{"formula": "In5GaAlN7", "sg": "R3m", "case": "uniaxial strain ∥ [0001]: -0.5%", "xc": "PET-MAD-S 1.6 (machine-learned potential)", "cell volume per atom [Å³/atom]": 11.5}
{"formula": "In2Ga5P6Sb", "sg": "R3m", "case": "+2.25% biaxial (0001) strain at constant perpendicular cell length", "xc": "HSE06", "calculated band gap [eV]": 0.60}
{"formula": "W2RuPt", "sg": "Pmmm", "xc": "GGA-PBEsol", "vt (polycrystal) [km s⁻¹]": 2.967, "ΘD (elastic) [K]": 400.9}
{"formula": "FePtP6", "sg": "C2/m", "xc": "PET-OMat-S (machine-learned potential)", "remark": "without LO-TO splitting", "maximum zone-center phonon frequency (no LO-TO splitting) [cm^-1]": 456}
{"formula": "Ba2TaGeO6", "sg": "P4/mmm", "xc": "GGA-PBEsol", "elastic stiffness coefficient c33 [GPa]": 170.1, "elastic stiffness coefficient c44 [GPa]": 89.59, "ν (Hill average)": 0.225, "longitudinal acoustic velocity (polycrystalline average) [km s⁻¹]": 5.756, "vt (polycrystal) [km s⁻¹]": 3.429, "ΘD (elastic) [K]": 475.6}
{"formula": "La2Cu2O5", "sg": "P42/m", "xc": "r²SCAN", "unit cell dimension a [Å]": 6.633, "lattice parameter c [Å]": 5.555, "calculated density [g/cc]": 6.588, "nearest-neighbor distance averaged over all atoms [Å]": 2.099}
{"formula": "ZrTi3N4", "sg": "Pm-3m", "xc": "LDA (VWN)", "density of electronic states g(E) within roughly 0.2 eV on either side of the Fermi level [states/eV per atom]": 0.444}
{"formula": "karrooite (MgTi2O5)", "sg": "Cmcm", "case": "-1.6% biaxial strain in the (010) plane", "xc": "r²SCAN", "cell volume per atom [Å³/atom]": 11.2, "measured": "unstrained MgTi2O5 (Cmcm): volume = 11.37 Å³/atom (diffraction)"}
{"formula": "Mn2Fe2Pt4Ni5", "sg": "Cm", "xc": "r2SCAN+rVV10", "total magnetic moment per atom [μB per atom]": 1.46}
{"formula": "Y2SeO6", "sg": "I-42m", "xc": "revTPSS", "effective mass of electrons [m0]": 0.70}
{"formula": "chalcopyrite ZnSnAs2", "case": "ε_biax = -0.75% in the (001) plane", "xc": "HSE06", "cell volume per atom [Å³/atom]": 25.3, "measured": "unstrained ZnSnAs2 (I-42d): volume = 25.04 Å³/atom (diffraction)"}
{"formula": "LaCaPS", "sg": "R-3m", "xc": "GGA-PBEsol", "harmonic average of the effective mass of holes over crystal directions [m0]": 1.035, "G_VRH [GPa]": 17.56, "polycrystalline Young's modulus (Hill) [GPa]": 47.93, "elastic stiffness coefficient c11 [GPa]": 86.20, "elastic stiffness coefficient c12 [GPa]": 65.28}
{"formula": "Al7Sb5As2", "sg": "R3m", "case": "ε_biax = -2% in the (0001) plane", "xc": "TPSSh", "calculated band gap [eV]": 1.24}
{"formula": "NiAg8In5", "sg": "Amm2", "xc": "GGA-PBEsol", "cell volume per atom [Å³/atom]": 18.0}
{"formula": "TiFe6Ge4Si2", "sg": "P6/mmm", "xc": "PET-OMat-S (machine-learned potential)", "G_VRH [GPa]": 76.06, "polycrystalline Young's modulus (Hill) [GPa]": 194.3, "ν (Hill average)": 0.277, "longitudinal acoustic velocity (polycrystalline average) [km s⁻¹]": 5.829, "vt (polycrystal) [km s⁻¹]": 3.237, "ΘD (elastic) [K]": 458.4}
{"formula": "CsTlCu2Br4", "sg": "I222", "xc": "LDA", "calculated lowest direct bandgap [eV]": 2.690}
{"formula": "PuGa2", "sg": "P6/mmm", "case": "ε_biax = +2.25% in the (11-20) plane", "xc": "r²SCAN", "cell volume per atom [Å³/atom]": 20.7}
{"formula": "V3SeS", "sg": "Cmcm", "xc": "rev-vdW-DF2", "calculated band gap [eV]": 0.00}
{"formula": "Cu2SnSiP4", "sg": "I-4", "xc": "r²SCAN", "calculated density [g/cc]": 4.275, "nearest-neighbor distance averaged over all atoms [Å]": 2.293, "unit cell dimension a [Å]": 5.378, "lattice parameter c [Å]": 10.68, "average nearest-neighbor distance at the 4-coordinate Cu site [Å]": 2.265}
{"formula": "LiCdInSe3", "sg": "Cm", "case": "+1% biaxial strain in the (010) plane", "xc": "HSE06", "unit cell dimension a [Å]": 14.25, "unit-cell parameter b [Å]": 4.208, "lattice parameter c [Å]": 6.087, "calculated density [g/cc]": 4.737, "nearest-neighbor distance averaged over all atoms [Å]": 2.577, "d_min(Cd–first shell) [Å]": 2.629}
{"formula": "NiSbSn", "sg": "R-3m", "xc": "GGA-PBEsol", "cell volume per atom [Å³/atom]": 20.5}
{"formula": "MoSn2S2Se4", "sg": "P3m1", "case": "P = 4.5 GPa", "xc": "rev-vdW-DF2", "density of electronic states g(E) within roughly 0.2 eV on either side of the Fermi level [states/eV per atom]": 0.206}
{"formula": "YAl2BP4", "sg": "Imm2", "xc": "r²SCAN", "density of electronic states g(E) within roughly 0.2 eV on either side of the Fermi level [states/eV per atom]": 0.283}
{"formula": "CdI2-type SiS2", "sg": "P-3m1", "xc": "HSE06+D3(BJ)", "cell volume per atom [Å³/atom]": 17.1, "measured": "SiS2 (I-42d): volume = 21.34 Å³/atom (diffraction)"}
{"formula": "WOBr2I2", "sg": "P-1", "case": "P-1-ordered, unlike-pair fraction 71%", "xc": "r2SCAN+rVV10", "effective mass of electrons [m0]": 0.44}
{"formula": "Ag2HgSnS2Te2", "sg": "C2", "xc": "evGW0@r2SCAN", "calculated band gap [eV]": 0.33}
{"formula": "SrGeF", "sg": "R-3m", "case": "+4.5% shear deformation between [1-100] and [11-20]", "xc": "GGA-PBEsol", "harmonic average of the effective mass of holes over crystal directions [m0]": 0.860, "E_strain [meV per atom]": 4.445, "σ_shear [GPa]": 1.595}
{"formula": "YTiPt2", "sg": "P4/mmm", "xc": "RPA@r2SCAN", "enthalpy of formation [eV/atom]": -1.00}
{"formula": "NbB4", "sg": "Immm", "xc": "GGA-PBEsol", "cell volume per atom [Å³/atom]": 9.0}
{"formula": "c-ZrO2", "xc": "GGA-PBEsol", "cell volume per atom [Å³/atom]": 10.8, "measured": "volume = 10.99 Å³/atom (diffraction)"}
{"formula": "Ca2AlNbO6", "sg": "Fm-3m", "xc": "LDA", "cell volume per atom [Å³/atom]": 10.9}
{"formula": "SmO2", "sg": "C2/m", "xc": "HSE06", "total magnetic moment per atom [μB per atom]": 1.67}